DFT results

CsNa2Bi (P-3m1), (0001) surface, 11.4 Å film by DFT-HSE06 → electron affinity 1.3 eV
orthorhombic Ag$_2$CoSc$_3$ (Cmmm, no. 65) by DFT-PBEsol → density of states within about 0.4 eV of the Fermi level 0.780 states/eV per atom, shear modulus (Hill average) 31.88 GPa, Young's modulus (Hill average) 86.56 GPa, Poisson's ratio (Hill average) 0.357, longitudinal speed of sound in a polycrystal 4.740 km/s, transverse speed of sound in a polycrystal 2.233 km/s
cubic BaSi$_2$ (P4$_3$32, no. 212) by DFT-PBEsol → volume 25 Å³ per atom; vs experiment: BaSi2 (P-3m1): volume 25.20 Å³/atom (diffraction)
Cd2ZnS2Te (P3m1), (11-20) surface, 8.3 Å film by DFT-r2SCAN → surface energy 0.2 J/m²
monoclinic Ag$_6$YMg (C2/m, no. 12), neutral Y vacancy, supercell of 32 atoms by EV93 → density of states within about 0.4 eV of the Fermi level 0.400 states/eV per atom
monoclinic Ga$_4$Ag$_2$La$_3$ (C2/m, no. 12) by DFT-PBEsol → volume 23 Å³ per atom
monoclinic AlMgCa (C2/m, no. 12), neutral Mg-on-Al antisite, supercell of 36 atoms by r2SCAN+D4 → density of states within about 0.4 eV of the Fermi level 0.524 states/eV per atom
hexagonal Hf$_2$GeSb (P6$_3$/mmc, no. 194), neutral Ge vacancy, supercell of 32 atoms by DFT-HSE06 → density of states within about 0.4 eV of the Fermi level 0.402 states/eV per atom